Computed values

Calculations on FePt3 (I4/mmm) (-0.75% biaxial strain in the (001) plane) with HSE12s yield a computed band-gap energy of 0.00 eV.
With SevenNet-l3i5 (machine-learned potential), we obtain for In7Te10 (R32) (at 4.5 GPa) a cell volume per atom of 32.1 Å³ per atom. In experiments on In7Te10 (R32) at ambient pressure, the volume is 35.52 Å³/atom (diffraction).
With PBEsol, we obtain for Y3ZrRh4 (P4/mmm) (+2% biaxial strain in the (001) plane) a density of states N(E) averaged over approximately E_F ± 0.2 eV of 0.633 states/eV per atom and an average in-plane stress (tensile positive) of 3.127 GPa.
Calculations on Ni2Cu (P-3m1) (-0.75% biaxial strain in the (0001) plane) with PET-OMat-S (machine-learned potential) yield a strain energy of 1.538 meV/atom and an average in-plane stress (tensile positive) of -3.033 GPa.
With r²SCAN, we obtain for Mg2ZrTiO6 (R3) an absorption edge at α = 10 μm⁻¹ of 4.221 eV, a R at 589 nm of 13.93 %, a refractive index at a wavelength of 589 nm of 2.191, a k (589 nm) of 0.000, a refractive index at a wavelength of 193 nm of 2.293 and a k (193 nm) of 1.085.
With WC, we obtain for Pt5NiZn4 (P4/mmm) a density of states N(E) averaged over approximately E_F ± 0.2 eV of 0.580 states/eV per atom and a maximum spin magnetic moment on a single atom of 0.677 μB.
Calculations on Ti2FePdSb2 (I-42d) (at 10 GPa) with HSE06 yield a lattice constant a of 5.892 Å, a unit-cell parameter c of 11.63 Å, a ρ of 8.252 g cm⁻³, an average nearest-neighbor distance ⟨d_NN⟩ of 2.503 Å, a min. Sb–1NN distance of 2.496 Å and a maximum distance from Sb to its first-shell neighbors of 3.129 Å.
Calculations on Al4SnGeTe2 (I-4) (-1.2% uniaxial strain along [110]) with HSE06 yield a unit-cell parameter c of 12.33 Å, a ρ of 4.064 g cm⁻³, an average nearest-neighbor distance ⟨d_NN⟩ of 2.553 Å, a min. Ge–1NN distance of 2.462 Å, a maximum distance from Ge to its first-shell neighbors of 2.468 Å and an average lateral strain of 0.285 %.
With PBEsol, we obtain for MgNi2O3 (C2/m) (remark: doubtful: two programs disagree under PBEsol) a ΔH_f of -1.39 eV/atom.
With r²SCAN, we obtain for La2Ru3CoPb4 (P-4m2) a cell volume per atom of 23.3 Å³ per atom.
With HSE06, we obtain for Sr2Bi2O2S3 (C2/m) a computed band-gap energy of 2.10 eV.
Calculations on Sc2Y2GaN5 (R-3m) (on the lattice of Sc2In2GaN5) with r2SCAN+rVV10 yield a computed direct gap E_g,dir of 1.351 eV.